We ran GFN1-xTB (tight binding) on Pd₇Cd [Fm-3m, cubic] and found that its volume is 15.9 Å³/atom.
When Ta₆CrMo₅ [Immm, orthorhombic] is calculated with PBEsol, the volume is 16.0 Å³/atom.
We ran r2SCAN on V₂WAl [P4₂/mmc, tetragonal] and found that its volume is 14.3 Å³/atom.
When Ga6AlAsSb6 [Imm2] is calculated with r²SCAN+D3(BJ)-ATM, the volume is 27.6 Å³/atom.
We ran MACE-MPA-0+D3(BJ) (machine-learned potential) on Ba₂Y₂Si₂O [I4/mmm, tetragonal] and found that its volume is 26.6 Å³/atom.
When Al₂Ti₂O₇ [C2/c, monoclinic] is calculated with rigid-ion Morse (force field), the volume is 12.0 Å³/atom.
When Al2B3N5 [I-4m2] is calculated with r2SCAN, the volume is 7.6 Å³/atom.
We ran PBEsol on Fe3Co2Al3 [R3m] (at 3 GPa) and found that its volume is 11.0 Å³/atom.
When Ta7Co6 [R-3m] (at 3 GPa) is calculated with PET-MAD-S 1.6 (machine-learned potential), the volume is 13.9 Å³/atom.
We ran r2SCAN on AgNbN₂ [R-3m, rhombohedral] and found that its volume is 13.4 Å³/atom.
We ran Stillinger-Weber (force field) on Cd₅ZnSSe₅ [P3m1, trigonal] and found that its volume is 26.2 Å³/atom.
When TiNi₂ [Fd-3m, cubic] is calculated with r2SCAN, the volume is 12.2 Å³/atom.
In the lab, unstrained Ba3SnO (Pm-3m) shows a volume of 32.34 Å³/atom (diffraction). We ran PBEsol on antiperovskite Ba3SnO [Pm-3m] (-3% biaxial strain in the (001) plane) and found that its volume is 30.0 Å³/atom.
We ran r2SCAN on NbVN₂ [Pmm2, orthorhombic] (uniaxial strain ε = +1.5% along [010]) and found that its volume is 9.8 Å³/atom.
When PdAg2Sn4 [C2/m] is calculated with optB88-vdW, the volume is 23.6 Å³/atom.
When TiMo₂S₈ [P-3m1, trigonal] (P = 3 GPa) is calculated with GFN1-xTB (tight binding) (remark: doubtful: it relaxed to a cell whose proportions differ from the given one's by over 8%), the volume is 20.4 Å³/atom.
We ran r2SCAN on Ta₂Au₃ [I4/mmm, tetragonal] (uniaxial strain ε = -1% along [100]) and found that its volume is 17.3 Å³/atom.
We ran PBEsol on Hf3SnO8 [R-3m] (at 15 GPa) and found that its volume is 10.1 Å³/atom.
When Mo3S4 (R-3) at ambient pressure is measured, the volume is 18.99 Å³/atom (diffraction). We ran r2SCAN on Chevrel-phase Mo₃S₄ (P = 6 GPa) and found that its volume is 18.0 Å³/atom.
We ran LDA on IrAgNi2Al4 [I4mm] and found that its volume is 13.0 Å³/atom.
We ran r2SCAN on BaNbF₆ [Fm-3m, cubic] and found that its volume is 23.8 Å³/atom.
When Cu2Ir [Cmcm] is calculated with MACE-MPA-0 (machine-learned potential), the volume is 12.9 Å³/atom.
We ran PBEsol on K₄NiPtSe₄ [Cm, monoclinic] and found that its volume is 26.6 Å³/atom.
Measurements on Ba2CaB2O6 (C2/m) find a volume of 13.76 Å³/atom (diffraction). When Ba₂CaB₂O₆ [R-3m, rhombohedral] is calculated with PBEsol, the volume is 13.6 Å³/atom.
We ran PBEsol on Ca₂MgAg₄Zn₃ [P-4m2, tetragonal] and found that its volume is 20.2 Å³/atom.
As measured, unstrained GaTe (C2/m) has a volume of 29.94 Å³/atom (diffraction). When NaCl-type gallium monotelluride (uniaxial strain ε = +0.75% along [001]) is calculated with LDA, the volume is 23.8 Å³/atom.
We ran SevenNet-0 (machine-learned potential) on Ca₂GdIr [Cmcm, orthorhombic] and found that its volume is 29.8 Å³/atom.
We ran r²SCAN+D3(BJ) on TiRe₂S₄Se₂ [P3m1, trigonal] and found that its volume is 20.0 Å³/atom.
When WMo₁₅ [Pm-3m, cubic] is calculated with r²SCAN+SOC, the volume is 15.7 Å³/atom.
We ran MACE-MPA-0 (machine-learned potential) on GdSH [P-6m2] and found that its volume is 15.7 Å³/atom.
We ran PBEsol on Hf₃Ti₂C₂N₃ [R3m, rhombohedral] and found that its volume is 10.9 Å³/atom.
We ran PBEsol on Ti₂IrAl₃ [Cmmm, orthorhombic] and found that its volume is 14.9 Å³/atom.